formula & space group & functional & E_form [eV per atom] & experiment \\
\hline
scheelite-type calcium molybdate & - & B3LYP & -2.8 & formation enthalpy = -1541.4 kJ/mol (single crystal, 298 K) \\
B2 ScAg & Pm-3m & rVV10 & -0.3 & formation enthalpy = -52.5 kJ/mol \\
chalcopyrite ZGP & - & PBE+D3 & -0.2 & formation enthalpy = -96.7 kJ/mol \\
hexagonal W5B21 & P63/m, no. 176 & r2SCAN+rVV10, corrected for spin-orbit coupling & -0.2 & - \\
pyrite-type zinc disulfide & - & vdW-DF-cx & -0.5 & - \\
MnP-type cobalt monophosphide & - & PBE0 & -0.4 & formation enthalpy = -0.757 eV/atom (298 K) \\
orthorhombic arsenic(V) oxide & P212121, no. 19 & PET-OMat (a learned potential that was trained on PBE), at its own relaxed structure and not DFT's & -1.1 & formation enthalpy = -221.1 kcal/mol (298 K) \\
magnetite (ferroferric oxide) & Fd-3m, no. 227 & BEEF-vdW & -1.3 & formation enthalpy = -1.655 eV/atom (cubic) \\
chalcopyrite cadmium germanium arsenide & - & GGA-PBEsol & -0.1 & formation enthalpy = -64.8 kJ/mol \\
Nb2SnC MAX phase & P63/mmc & rev-vdW-DF2 & -0.5 & - \\
xenotime ytterbium orthophosphate & - & MS2 & -2.9 & formation enthalpy = -1937 kJ/mol, or -3.346 eV/atom (powder, 298 K, oxide-melt drop solution calorimetry) \\
cubic GaV4S8 & - & vdW-DF-cx & -1.0 & - \\